First-principles data

Calculations on Cu4Cd2Si2TeSe7 [Cm] with PBEsol yield a volume per atom of 22.9 A^3/atom.

With r2SCAN, we obtain for CsRb4F5 [C2/m] a volume per atom of 23.3 A^3/atom.

Calculations on Sc2CF2 [R-3m] with rev-vdW-DF2 yield a volume per atom of 13.2 A^3/atom.

Calculations on Al2In2BN2As3 [Pm] with PBEsol yield a volume per atom of 17.5 A^3/atom.

In experiments on Cs2AlF5 (Pmn21), the volume is 19.29 Å³/atom (295 K, diffraction). Calculations on Cs2AlF5 [P4/mmm] with LDA yield a volume per atom of 18.5 A^3/atom.

Calculations on MnPdPtO6 [P312] with r²SCAN+rVV10 yield a volume per atom of 11.1 A^3/atom.

Calculations on Nb4WMo5 [P4/mmm] with SevenNet-0 (machine-learned potential) yield a volume per atom of 16.9 A^3/atom.

With SevenNet-0 (machine-learned potential), we obtain for Pt2Ni3Si2 [C2/m] a volume per atom of 12.7 A^3/atom.

Calculations on Mg3Au2In3Ge [Cm] with MACE-MPA-0 (machine-learned potential) yield a volume per atom of 22.3 A^3/atom.

Calculations on Ti2CoNi [Amm2] with PBEsol yield a volume per atom of 13.0 A^3/atom.

With OFR2, we obtain for Hf3TiNb2CoSb2 [Amm2] a volume per atom of 18.7 A^3/atom.

Calculations on Sn2SiSe4 [Cm] with PBEsol yield a volume per atom of 28.4 A^3/atom.